According to PET-MAD-S 1.6+D3(BJ) (machine-learned potential), CuTaS₃ (space group Pnma) (ε_[001] = -2.25%, uniaxial) has a volume per atom of 19.2 Å³/atom. As measured, unstrained CuTaS3 (Pnma) has a volume of 19.80 Å³/atom (diffraction). According to DFT-r2SCAN, YHg (space group Pm-3m) (under biaxial strain of -2% in the (001) plane) has a volume per atom of 25.1 Å³/atom. Experimentally, unstrained YHg (Pm-3m) has a volume of 24.92 Å³/atom (diffraction). At the MACE-MPA-0+D3(BJ) (machine-learned potential) level, α-BeCl2 (space group Ibam) shows a volume per atom of 22.6 Å³/atom. Experimentally, it has a volume of 22.58 Å³/atom (diffraction). According to rev-vdW-DF2, Ge4SSe2Te (space group Pm) (+1% biaxial strain in the (001) plane) has a volume per atom of 24.5 Å³/atom. At the PET-OMAD-S (machine-learned potential) level, ordered Hf₀.₇₅Zr₀.₂₅O₂ (space group P-4m2) shows a volume per atom of 10.9 Å³/atom. At the DFT-PBEsol level, ordered In₀.₂Ga₀.₈P₀.₂Sb₀.₈ (space group R3m) shows a volume per atom of 28.0 Å³/atom. According to DFT-PBE, WMoCu₃Al₃ (space group Pmm2) (ε_[100] = +1.6%, uniaxial) has a volume per atom of 14.1 Å³/atom. According to DFT (LDA), CsSrBr₃ (space group Cm) has a volume per atom of 38.6 Å³/atom. At the DFT-PBE level, SnGe₂STe₂ (space group Cm) (ε_[010] = +2%, uniaxial) shows a volume per atom of 27.9 Å³/atom. At the DFT-PBEsol level, CaMgTe₂Se₈ (space group I-4) (under 8 GPa) shows a volume per atom of 22.8 Å³/atom. At the PET-OMAD-S (machine-learned potential) level, GaAl₂PAs₂ (space group Imm2) shows a volume per atom of 22.0 Å³/atom. At the DFT-PBEsol level, AlBP2 (space group Cm) shows a volume per atom of 17.2 Å³/atom.